C14 ZrAl2 (P63/mmc): calculated and measured properties

Formation energy: calculated: r2SCAN+D4 -0.606 eV/atom; PBEsol -0.549 eV/atom; PBE -0.54 eV/atom; vdW-DF2 -0.524 eV/atom; r2SCAN -0.607 eV/atom; r2SCAN-L -0.598 eV/atom; PET-MAD (a learned potential that was trained on r2SCAN), at its own relaxed structure and not DFT's -0.62 eV/atom; PBE0 -0.638 eV/atom; LDA -0.549 eV/atom; optB88-vdW -0.54 eV/atom; vdW-DF-cx -0.547 eV/atom; HSE06 -0.622 eV/atom; revPBE+D3 -0.579 eV/atom; PET-OMATPES (a learned potential that was trained on r2SCAN), at its own relaxed structure and not DFT's -0.604 eV/atom | lab: -40.8 kcal/mol, or -0.59 eV/atom (formation enthalpy, 298 K); -162 kJ/mol, or -0.5597 eV/atom (formation enthalpy, Knudsen effusion); -147 kJ/mol, or -0.5079 eV/atom (formation enthalpy, 298.15 K, value recommended from a review of earlier thermodynamic measurements); -147 kJ/mol, or -0.508 eV per atom (formation enthalpy, give or take 0.024, at 298 K, from a review of thermodynamic studies)
Lattice constant c: calculated: r2SCAN0 8.689 Å; LDA 8.62 Å; rev-vdW-DF2 8.738 Å; r2SCAN 8.738 Å; PBE 8.768 Å; r2SCANh 8.717 Å; PBE0 8.727 Å; PBEsol 8.699 Å; r2SCAN+rVV10 8.714 Å; revTPSS 8.71 Å; HSE06 8.719 Å; revPBE+D3 8.604 Å; r2SCAN+D4 8.707 Å; vdW-DF-cx 8.718 Å | lab: 8.736 Å (C14); 8.748 Å (Zn2Mg type); 8.75 Å (295 K, powder X-ray diffraction)
Density: calculated: OFR2 4.62 g/cm³; r2SCAN 4.57 g/cm³; PBEsol 4.632 g/cm³; revTPSS 4.61 g/cm³; PBE 4.53 g/cm³ | lab: 4.561 g/cm³ (X-ray density)